Computed values

* KAg2SbS3 (space group P-1): BEEF-vdW atomic volume 26.7 A^3/atom; vs experiment: volume = 24.70 Å³/atom (293 K, diffraction)
* Sc₅Sn₃ (space group P6₃/mcm): AM05 atomic volume 22.7 A^3/atom; vs experiment: volume = 22.85 Å³/atom (diffraction)
* orthorhombic perovskite SrZrO₃ (space group Pnma), on the r2SCAN structure: G₀W₀@r2SCAN theoretical smallest direct gap 5.93 eV
* dolomite (CaMg(CO₃)₂): HSE06 hybrid DFT optical permittivity ε_opt 2.57